Simulation summary

vdW-DF-C09 run on rhombohedral cesium tin bromide in R3̄m, #166 finished: atomic volume = 37.5 Å³ per atom
PET-OMat-S (machine-learned potential) run on monoclinic ordered GaP₀.₆As₀.₄ in Cm, #8 finished: atomic volume = 22.0 Å³ per atom
DFT (PBE) run on Mg2Ge2AsP3 in C2 finished: atomic volume = 23.3 Å³ per atom
MACE-MPA-0 (machine-learned potential) run on rhombohedral InGaO₃ in R3̄, #148 finished: atomic volume = 11.5 Å³ per atom [observed: InGaO3 (P63/mmc): volume = 11.42 Å³/atom (diffraction)]
r2SCAN meta-GGA run on monoclinic InGaBAlP₄ in Pm, #6 finished: atomic volume = 19.2 Å³ per atom
DFT (PBEsol) run on tetragonal ordered NaAgSe₀.₂₅S₀.₂₅Te₀.₅ in I4mm, #107 finished: atomic volume = 22.5 Å³ per atom
DFT (PBE) run on Ti2TaNiPd2Ge3 in Amm2 finished: atomic volume = 15.4 Å³ per atom
DFT (PBEsol) run on monoclinic Co₄Fe in C2/m, #12 finished: atomic volume = 10.6 Å³ per atom
MACE-MPA-0 (machine-learned potential) run on cubic WFe₃ in Fm3̄m, #225 finished: atomic volume = 12.4 Å³ per atom
DFT-LDA run on orthorhombic BiAgOCl₂ in Cmcm, #63 finished: atomic volume = 19.7 Å³ per atom
DFT-LDA run on InAlP2 in P3m1 finished: atomic volume = 22.3 Å³ per atom
r2SCAN meta-GGA run on Ta2WMo2 in Fmmm finished: atomic volume = 16.6 Å³ per atom